At the MACE-MPA-0 (machine-learned potential) level, Pd5Ru (P-62m, #189) (+3% strain applied along the [11-20] axis) shows a lowest optical phonon at the zone centre (negative if imaginary) of 72.39 cm⁻¹. According to r2SCAN+rVV10, SnTiZrTe6 (P3m1, #156) has a volume of 30 Å³ per atom. At the HSE06 hybrid DFT level, ZnBaGe (P63/mmc, #194) (remark: doubtful: it includes the strain energy of another functional's geometry) shows an energy of formation of -0.5 eV per atom. At the AM05 level, wurtzite magnesium telluride (strained +4.5% in shear between [11-20] and [1-100]) shows a lowest optical phonon at the zone centre (negative if imaginary) of 37.54 cm⁻¹, a mean electronic relative permittivity of 5.474 and a long-wavelength refractive index (mean over directions) of 2.340. At the HSE06 hybrid DFT level, ordered Mg0.5Zn0.5Se (Pmn21, #31) shows a computed band gap of 2.9 eV. According to GGA-PBEsol, AlInEuGe2 (P3m1, #156) has an energy of formation of -0.4 eV per atom. At the r2SCAN meta-GGA level, Pd (Fm-3m) shows an electron-phonon coupling constant λ of 0.383 and an electrons' mean free path at 300 K of 7.753 nm. According to WC, Ga3AlP2Bi2 (P3m1, #156) has a density of states within about 0.2 eV of the Fermi level of 0.139 states/eV per atom. According to GGA-PBEsol, Sn3Ge2CPb2 (R3m) has an energy of formation of 0.5 eV per atom. At the r2SCAN meta-GGA level, FeF4 (iron tetrafluoride) (Cmmm, #65) (uniaxially strained by +1.5% along [100], zero transverse strain) (remark: not the ground state) shows a largest spin moment on one atom of 3.191 μB. According to r2SCAN meta-GGA, InAl3P2As2 (Amm2) (+3.6% uniaxial strain along [100], other dimensions held) has an energy relative to the unstrained cell of 12.59 meV/atom and a uniaxial stress, positive in tension of 4.774 GPa. According to r2SCAN meta-GGA, Zn2Cd3S4Se (R3m, #160) has a computed smallest direct gap of 1.230 eV. According to MACE-MPA-0 (machine-learned potential), Nb2W3C2N3 (P-6m2) (remark: without LO-TO splitting) has a top optical phonon of 469 cm⁻¹. According to GGA-PBEsol, Mo2Ti2N3 (I4/mmm, #139) has an energy of formation of -1.2 eV per atom. At the PET-OMAD-S (machine-learned potential) level, Ga3In4P2As5 (R3m, #160) (remark: without LO-TO splitting) shows a top optical phonon of 322 cm⁻¹. When unstrained BAs (zinc blende, F-43m) is measured, the smallest direct gap is 4.12 eV (300 K, spectroscopic ellipsometry). At the AM05 level, cubic boron arsenide (F-43m, #216) (uniaxially strained by +3% along [001], zero transverse strain) shows a computed smallest direct gap of 3.051 eV. At the r2SCAN meta-GGA level, Zr3MgP (Pm-3m, #221) (remark: without LO-TO splitting) shows a top optical phonon of 498 cm⁻¹. According to r2SCAN meta-GGA, In4NAs2Bi (R3m, #160) (at the lattice parameters of In4NAs2Sb) (remark: without LO-TO splitting) has a top optical phonon of 523 cm⁻¹. According to rVV10, VW4C5 (P-6m2, #187) (remark: doubtful: it includes the strain energy of another functional's geometry) has an energy of formation of -0.1 eV per atom. At the MS-PBEl level, Ga2In2Sb3As (P3m1, #156) (under biaxial strain of +3% in the (0001) plane) shows a volume of 32 Å³ per atom. At the DFT-LDA level, Zn3CdCa2Te6 (P3m1, #156) shows a hole mass (harmonic mean over directions) of 0.297 m_e. According to GGA-PBEsol, CaSWO6 (P3, #143) has a lowest optical phonon at the zone centre (negative if imaginary) of 118.1 cm⁻¹, a mean electronic relative permittivity of 3.731, a long-wavelength refractive index (mean over directions) of 1.932 and a birefringence (extraordinary less ordinary index) of -0.303. As measured, Cd2GeO4 (amorphous) has an electron mass of 0.33 m_e. At the r2SCAN meta-GGA level, Cd2GeO4 (cadmium orthogermanate) (C2/m, #12) shows a mean electron mass of 0.18 electron masses. At the HSE06+D3(BJ) level, Bi2Sb2S3Se3 (R3m, #160) shows an energy of formation of -0.3 eV per atom.